First-principles data

dicobalt germanide (space group Pnma), (1 0 0) facet, 9.9 Å film; MACE-MPA-0 (machine-learned potential); γ_surf 1.68 J m⁻²
Sr3SmRhO6 (space group R-3c), Pd substituting for Rh, 1 in 4; EV93; calculated E_gap (HOMO-LUMO) 0.000 eV
Ba3Bi4O12 (space group Im-3), neutral vacancy on the O sublattice, 38-atom cell, from the pure elements; MACE-MPA-0 (machine-learned potential); ΔE_f 0.92 eV
Y6C2PS3 (space group C2/m); DFT-PBEsol (remark: without LO-TO splitting); highest-frequency Γ mode without LO–TO splitting 435 1/cm
SrSiAs2O8 (space group C2/m), (100) surface, 3.9 Å film; HSEsol; calculated electronic band gap 1.12 eV
Mn6FeCo5 (space group Immm), (001) surface, 11.9 Å film; PET-OMat-S (machine-learned potential); γ_surf 2.38 J m⁻²
Ba2Pd6CuP (space group R-3m), (11-20) facet, 6.8 Å film; DFT-r2SCAN; density of states N(E) averaged over approximately E_F ± 0.2 eV 0.481 states/eV per atom
Ni3Sb (space group Pm-3m); SG4; V/N 12.5 A^3/atom; vs observed: Ni3Sb (Pmmn): volume 13.02 Å³/atom (diffraction)